First-principles data

| Formula | Space group | System | expt. | Method | Remark | Result |
|---|---|---|---|---|---|---|
| Mg$_{2}$CdZn$_{2}$O$_{5}$ | R3m, #160 | neutral $\mathrm{Cd_{Zn}}$ center (site 1 of 2), supercell of 30 atoms | - | HSE06@PBE | - | theoretical widest gap near the Fermi level 2.273 eV; theoretical gap between filled and empty levels 2.273 eV |
| MgTe | I4/mmm, #139 | $\mathrm{Ag_{Mg}}$ center, 1-in-16 doping, with +1.5% equibiaxial strain parallel to (001) | undoped MgTe (F-43m): band gap 3.6 eV | r2SCAN | - | theoretical widest gap near the Fermi level 0.677 eV; theoretical gap between filled and empty levels 0.000 eV |
| WMoO$_{6}$ | P4cc, #103 | $\mathrm{Nb_{Mo}}$ center, sublattice concentration 1/4 | - | r2SCAN | doubtful: the moment doesn't fit the electron count, so bands are partly filled on this k-mesh | theoretical widest gap near the Fermi level 0.380 eV; theoretical gap between filled and empty levels 0.000 eV |
| B$_{5}$N$_{2}$P$_{2}$As | Cm, #8 | neutral $\mathrm{P_{B}}$ center (site 3 of 5), supercell of 40 atoms | - | HSE06@PBE | - | theoretical widest gap near the Fermi level 1.138 eV; theoretical gap between filled and empty levels 1.138 eV |
| BaSnO$_{3}$ | Cmmm, #65 | -1.2% biaxial strain in the (110) plane | unstrained BaSnO3 (Pm-3m): band gap 3.15 eV (powder, diffuse reflectance) | PBEsol | - | theoretical widest gap near the Fermi level 0.497 eV; theoretical gap between filled and empty levels 0.497 eV |
| Ga$_{2}$AlAs$_{3}$ | P2$_{1}$, #4 | - | - | HSE06@PBE | - | theoretical widest gap near the Fermi level 1.679 eV; theoretical gap between filled and empty levels 1.679 eV |
| monoclinic GaAlO$_{3}$ | C2/m, #12 | neutral $\mathrm{V_{O}}$ center (next to 1 Al and 3 Ga), supercell of 30 atoms | GaAlO3 (alloy, R-3c): band gap 6.45 eV (film, XPS energy-loss onset) | HSE06@PBE | - | theoretical widest gap near the Fermi level 3.605 eV; theoretical gap between filled and empty levels 3.605 eV |
| La$_{2}$O$_{2}$Se | P-3m1, #164 | $\mathrm{S_{Se}}$ center, sublattice concentration 1/6 | - | PBEsol | - | theoretical widest gap near the Fermi level 2.366 eV; theoretical gap between filled and empty levels 2.366 eV |
| SiGe | Cm, #8 | $\mathrm{Bi_{Ge}}$ center (site 2 of 7), sublattice concentration 1/21 | Si0.5Ge0.5 (alloy, amorphous): optical gap 1.45 eV (film, hydrogenated a-Si,Ge:H, about 50 at.% Ge, glow discharge, Tauc plot) | GFN1-xTB (tight binding) | - | theoretical widest gap near the Fermi level 0.203 eV; theoretical gap between filled and empty levels 0.000 eV |
| HfZrS$_{4}$ | P2$_{1}$/m, #11 | $\mathrm{Sb_{Zr}}$ center, sublattice concentration 1/4 | - | PBE | - | theoretical widest gap near the Fermi level 0.703 eV; theoretical gap between filled and empty levels 0.000 eV |
| TiO$_{2}$ | Imma, #74 | +3% biaxial strain in the (100) plane | unstrained TiO2 (phase not stated): band gap 3.1 eV (298 K) | PBE0+D3(BJ) | - | theoretical widest gap near the Fermi level 4.492 eV; theoretical gap between filled and empty levels 4.492 eV |
| ZnSe | I-4m2, #119 | neutral $\mathrm{V_{Se}}$ center, (001)-oriented, in-plane biaxial strain of -1%, supercell size 32 atoms | ZnSe (F-43m): band gap 2.7 eV (p-type) | HSE06@PBE | - | theoretical widest gap near the Fermi level 2.256 eV; theoretical gap between filled and empty levels 2.256 eV |
| Mg$_{2}$CdO$_{3}$ | I4/mmm, #139 | neutral $\mathrm{V_{O}}$ center (next to 1 Cd and 5 Mg), supercell of 30 atoms | - | AM05 | - | theoretical widest gap near the Fermi level 1.883 eV; theoretical gap between filled and empty levels 1.883 eV |
| Li$_{3}$Sb | Fm-3m, #225 | neutral $\mathrm{V_{Li}}$ center (next to 8 Li), supercell of 64 atoms | undoped Li3Sb (β, Fm-3m): band gap 1.25 eV | PBE+D3(BJ) | - | theoretical widest gap near the Fermi level 0.750 eV; theoretical gap between filled and empty levels 0.000 eV |
| SnBiSbTe$_{4}$ | - | nanosheet | - | PBEsol | - | theoretical widest gap near the Fermi level 0.660 eV; theoretical gap between filled and empty levels 0.660 eV |
| MgCd2Zn3O6 | Cm | - | - | PBE+D3(BJ) | - | theoretical widest gap near the Fermi level 0.534 eV; theoretical gap between filled and empty levels 0.534 eV |
| calcite-type NaNO$_{3}$ | - | $\mathrm{Li_{Na}}$ center, sublattice concentration 1/8 | - | HSE06@PBE | - | theoretical widest gap near the Fermi level 5.203 eV; theoretical gap between filled and empty levels 5.203 eV |
| Ti4N4SO | Cm | Si substituting for N (site 1 of 2), 1 in 12 | - | PBEsol | - | theoretical widest gap near the Fermi level 0.425 eV; theoretical gap between filled and empty levels 0.000 eV |
| Li$_{4}$NH | I4$_{1}$/a, #88 | $\mathrm{C_{N}}$ center, sublattice concentration 1/10 | - | HSE06@PBE | - | theoretical widest gap near the Fermi level 1.471 eV; theoretical gap between filled and empty levels 1.471 eV; net spin moment of the cell 1 μB; largest spin moment on one atom 0.207 μB |
| Pb3ZrTi2O9 | P4mm | Li substituting for Pb (site 3 of 3), 1 in 6 | - | vdW-DF-cx | - | theoretical widest gap near the Fermi level 1.960 eV; theoretical gap between filled and empty levels 0.000 eV |
| Hf$_{3}$Ge$_{3}$N$_{8}$ | Imm2, #44 | neutral $\mathrm{Ge_{Hf}}$ center (4-fold site), supercell of 28 atoms | - | HSE06@PBE | - | theoretical widest gap near the Fermi level 1.433 eV; theoretical gap between filled and empty levels 1.433 eV |
| 4H-SiC | - | - | band gap 3.3 eV (4H, approximate) | PBE0 | - | theoretical widest gap near the Fermi level 3.944 eV; theoretical gap between filled and empty levels 3.944 eV |
| InGaSSe | - | $\mathrm{Pb_{In}}$ center in a sheet, sublattice concentration 1/9 | - | HSE06 | - | theoretical widest gap near the Fermi level 1.351 eV; theoretical gap between filled and empty levels 0.629 eV; largest spin moment on one atom 0.192 μB |
| In$_{2}$AlGaO$_{6}$ | R3, #146 | neutral $\mathrm{Li_{i}}$ center, supercell of 40 atoms | - | PBE | - | theoretical widest gap near the Fermi level 1.794 eV; theoretical gap between filled and empty levels 0.000 eV |
| K$_{3}$Ta$_{2}$NbO$_{9}$ | P4/mmm, #123 | - | - | HSE06@PBE | - | theoretical widest gap near the Fermi level 3.513 eV; theoretical gap between filled and empty levels 3.513 eV |
| dolomite-type MgB$_{2}$SnO$_{6}$ | - | - | - | PBE | - | theoretical widest gap near the Fermi level 3.588 eV; theoretical gap between filled and empty levels 3.588 eV |
| BaSb2O6 | P-31m | Ca substituting for Ba, 1 in 6 | - | r2SCAN | - | theoretical widest gap near the Fermi level 3.730 eV; theoretical gap between filled and empty levels 3.730 eV |
| HfTiO$_{4}$ | P-42$_{1}$m, #113 | neutral $\mathrm{F_{i}}$ center, supercell of 24 atoms | HfTiO4 (orthorhombic, Pbcn): optical gap 3.42 eV (nanostructure, nanocrystalline sputtered film, allowed indirect transition, optical transmission) | r2SCANh | - | theoretical widest gap near the Fermi level 2.158 eV; theoretical gap between filled and empty levels 0.000 eV |
| ZnAl$_{2}$Se$_{4}$ | I-4, #82 | neutral $\mathrm{V_{Al}}$ center (site 1 of 2), supercell of 35 atoms | undoped ZnAl2Se4 (I-4): band gap 3.52 eV (13 K, optical energy gap) | PBE0@PBE | - | theoretical widest gap near the Fermi level 2.168 eV; theoretical gap between filled and empty levels 1.174 eV; net spin moment of the cell 3 μB; largest spin moment on one atom 0.238 μB |
| MgMnO3 | R-3 | - | - | r2SCAN | - | theoretical widest gap near the Fermi level 2.697 eV; theoretical gap between filled and empty levels 2.697 eV |
| ZrSe$_{2}$ | P2$_{1}$/c, #14 | $\mathrm{Nb_{Zr}}$ center, Nb doping level: 25% | undoped ZrSe2 (phase not stated): band gap 1.2 eV (single crystal, 298 K, indirect, E perpendicular to c, optical transmission) | r2SCANh | doubtful | theoretical widest gap near the Fermi level 0.814 eV; theoretical gap between filled and empty levels 0.814 eV |
| β-BiI | C2/m, #12 | $\mathrm{S_{I}}$ center (site 1 of 2), sublattice concentration 1/12 | undoped BiI (C2/m): band gap 0.09 eV (ARPES) | LDA | - | theoretical widest gap near the Fermi level 0.441 eV; theoretical gap between filled and empty levels 0.000 eV |